According to PET-OMat-S (machine-learned potential), KTlS (P3m1, no. 156) (remark: without LO-TO splitting) has a highest-frequency Γ mode without LO–TO splitting of 198 cm⁻¹.

According to PBEsol, BaSr3Cl4I4 (I4mm, no. 107) (remark: without LO-TO splitting) has a highest-frequency Γ mode without LO–TO splitting of 159 cm⁻¹.

At the r2SCAN level, V2CuS4 (Imm2, no. 44) (remark: without LO-TO splitting) shows a highest-frequency Γ mode without LO–TO splitting of 500 cm⁻¹.

At the PBEsol level, HfTiZnIn (P4mm, no. 99) (biaxial ε_∥ = +2.4%, (001) plane) (remark: doubtful: differences from other cells or methods may come from unequal k-meshes, smearings or other settings; without LO-TO splitting) shows a highest-frequency Γ mode without LO–TO splitting of 224 cm⁻¹.

At the r2SCAN level, VPbO2 (R-3m) (+2% uniaxial strain along [11-20], other dimensions held) (remark: doubtful: the cells may be in different spin or electronic states, so their differences needn't come from the stated change; without LO-TO splitting) shows a highest-frequency Γ mode without LO–TO splitting of 498 cm⁻¹.

According to PBEsol, stannite Cu2ZnGeS4 (I-42m) (-1.5% biaxial strain in the (001) plane, other dimensions held) (remark: without LO-TO splitting) has a highest-frequency Γ mode without LO–TO splitting of 386 cm⁻¹.

At the PBEsol level, Mo4GaC2As (P-6m2, no. 187) (remark: without LO-TO splitting) shows a highest-frequency Γ mode without LO–TO splitting of 623 cm⁻¹.

At the PET-OMat-S (machine-learned potential) level, InAl3P3Sb (Amm2, no. 38) (remark: without LO-TO splitting) shows a highest-frequency Γ mode without LO–TO splitting of 389 cm⁻¹.

According to HISS, PtAu2Zn3 (P4/mmm, no. 123) (remark: without LO-TO splitting) has a highest-frequency Γ mode without LO–TO splitting of 193 cm⁻¹.

At the SevenNet-l3i5 (machine-learned potential) level, NbMoRh2Pt2Zn2 (C222, no. 21) (remark: without LO-TO splitting) shows a highest-frequency Γ mode without LO–TO splitting of 197 cm⁻¹.

At the r2SCAN level, Fr2Tl2I3Br (Pm, no. 6) (uniaxially strained by +1% along [001]) (remark: without LO-TO splitting) shows a highest-frequency Γ mode without LO–TO splitting of 72 cm⁻¹.

At the LDA level, ordered AlAs0.25Sb0.75 (Pmm2, no. 25) (remark: without LO-TO splitting) shows a highest-frequency Γ mode without LO–TO splitting of 357 cm⁻¹.

According to LDA, rhombohedral Se (R-3, no. 148) (remark: without LO-TO splitting) has a highest-frequency Γ mode without LO–TO splitting of 195 cm⁻¹. Experiment gives Se (trigonal, P3121) a highest zone-centre phonon of 233 cm⁻¹ (vibrational spectroscopy).

According to PBEsol, AgHgInSe3 (Cm, no. 8) (remark: without LO-TO splitting) has a highest-frequency Γ mode without LO–TO splitting of 212 cm⁻¹.

At the PET-OMAD-S+D3(BJ) (machine-learned potential) level, NaTlCaS2 (C2/m, no. 12) (remark: without LO-TO splitting) shows a highest-frequency Γ mode without LO–TO splitting of 259 cm⁻¹.

According to r2SCAN, Co3CuAl2 (P4mm, no. 99) ((001)-plane biaxial strain: +3%, cell clamped out of plane) (remark: without LO-TO splitting) has a highest-frequency Γ mode without LO–TO splitting of 306 cm⁻¹.

According to PET-OMat-S (machine-learned potential), Sr2HfO4 (Pbam, no. 55) ((001)-plane biaxial strain: +3%, cell clamped out of plane) (remark: without LO-TO splitting) has a highest-frequency Γ mode without LO–TO splitting of 580 cm⁻¹.

At the HSE06 level, Sr2Y2O5 (C2/m, no. 12) (remark: without LO-TO splitting) shows a highest-frequency Γ mode without LO–TO splitting of 537 cm⁻¹.

At the r2SCAN level, CdZn4S2Te3 (R3m, no. 160) ((10-10)-plane biaxial strain: +1.6%, cell clamped out of plane) (remark: without LO-TO splitting) shows a highest-frequency Γ mode without LO–TO splitting of 309 cm⁻¹.

At the PBEsol level, La2Rh3Zn (R-3m, no. 166) (remark: without LO-TO splitting) shows a highest-frequency Γ mode without LO–TO splitting of 269 cm⁻¹.

According to PET-MAD-S 1.6 (machine-learned potential), TiWAlC (P-3m1) (remark: without LO-TO splitting) has a highest-frequency Γ mode without LO–TO splitting of 631 cm⁻¹.

At the PBEsol level, VMn2 (I4/mmm, no. 139) (remark: without LO-TO splitting) shows a highest-frequency Γ mode without LO–TO splitting of 344 cm⁻¹.

At the PBEsol level, Ba3O2S (P-3m1, no. 164) (remark: without LO-TO splitting) shows a highest-frequency Γ mode without LO–TO splitting of 348 cm⁻¹.

According to PET-OMAD-S (machine-learned potential), Cd8S6SeTe (R3m) (-2% uniaxial strain along [0001]) (remark: without LO-TO splitting) has a highest-frequency Γ mode without LO–TO splitting of 296 cm⁻¹.

At the PBEsol level, A15 Mo3Ir (under 5 GPa pressure) (remark: without LO-TO splitting) shows a highest-frequency Γ mode without LO–TO splitting of 298 cm⁻¹.

According to PBEsol, Zr3TaC (Pm-3m) (on the lattice of Ti3TaC) (remark: without LO-TO splitting) has a highest-frequency Γ mode without LO–TO splitting of 734 cm⁻¹.

According to PBEsol, NbFePtPd (I-4m2, no. 119) (remark: without LO-TO splitting) has a highest-frequency Γ mode without LO–TO splitting of 195 cm⁻¹.

At the optB88-vdW level, 2H-CuAlO2 (biaxial ε_∥ = +1.6%, (10-10) plane) (remark: without LO-TO splitting) shows a highest-frequency Γ mode without LO–TO splitting of 806 cm⁻¹. Experimentally, unstrained CuAlO2 (rhombohedral delafossite, R-3m) has a highest zone-centre phonon of 767.2 cm⁻¹ (Raman spectroscopy).

At the PBEsol level, Mn2Fe2HfZrSi4 (C222, no. 21) (shear strain of +5.4% between the [010] and [001] directions) (remark: without LO-TO splitting) shows a highest-frequency Γ mode without LO–TO splitting of 513 cm⁻¹.

At the PET-MAD-S 1.6 (machine-learned potential) level, InGa2Al2As5 (I-4m2, no. 119) (remark: without LO-TO splitting) shows a highest-frequency Γ mode without LO–TO splitting of 382 cm⁻¹.

According to rVV10, Hf2SnS4Se2 (P-3m1, no. 164) (shear strain of +5.4% between the [0001] and [1-100] directions) (remark: without LO-TO splitting) has a highest-frequency Γ mode without LO–TO splitting of 308 cm⁻¹.

At the r2SCAN level, Nb2PdSi2 (Immm, no. 71) (uniaxially strained by -0.75% along [100]) (remark: without LO-TO splitting) shows a highest-frequency Γ mode without LO–TO splitting of 492 cm⁻¹.